EAM (force field) predicts that monoclinic Co2FeNiPt4 (P2/m, #10) has a lowest ω_opt(Γ) (< 0 if imaginary) of 46.62 1/cm.
r2SCAN predicts that monoclinic AlInS2Te2Zn (C2, #5) has a volumetric mass density of 4.502 g cm⁻³, an average nearest-neighbor distance of 2.418 Å, a cell length a of 8.142 Å, a unit-cell parameter b of 11.04 Å, a unit-cell parameter c of 5.936 Å and a conventional-cell β of 133.3 deg.
GFN1-xTB (tight binding) gives rhombohedral ordered Sn0.4Si0.2Ge0.4 (R3m, #160) (-2.4% biaxial strain parallel to (0001)) a volume per atom of 27 Å³ per atom.
Stillinger-Weber (force field) predicts that Hg3Zn5S5Se3 (P3m1) (+1% biaxial strain in the (0001) plane) has an E_strained − E_unstrained of 1.655 meV per atom and a ⟨σ_∥⟩ (tension positive) of 1.163 GPa.
PBEsol predicts that trigonal Al6AsNP4 (P3m1, #156) (under 8 GPa pressure) has a volume per atom of 18 Å³ per atom.
WC predicts that BaSr2FeO5 (Immm) (spins alternating (001) planes) (remark: doubtful: it includes the strain energy of another functional's geometry) has a total energy with respect to the ferromagnetically initialised solution of 5.33 meV per Fe atom.
RPA@PBEsol predicts that tetragonal Hf3NiRh2 (P4/mmm, #123) (remark: doubtful: it includes the strain energy of another functional's geometry) has an E_f of -0.7 eV per atom.
Experimentally, Co3V (P6/mmm) has a volume of 11.21 Å³/atom (diffraction). PBEsol gives hexagonal Co3V (P63/mmc, #194) a volume per atom of 10 Å³ per atom.
r2SCAN gives monoclinic Ag8P2Sb (C2/m, #12) an E_f of 0.1 eV per atom.
PBEsol gives tetragonal BaO6SnTiZr (P4mm, #99) (-2.25% biaxial strain parallel to (001)) a volume per atom of 14 Å³ per atom.
r2SCAN predicts that rhombohedral F6InTl (R-3, #148) has a volume per atom of 15 Å³ per atom.
r2SCAN predicts that hexagonal Al3PtTaTi (P63mc, #186) has a DOS near E_F (about ±0.4 eV) of 0.648 states/eV per atom.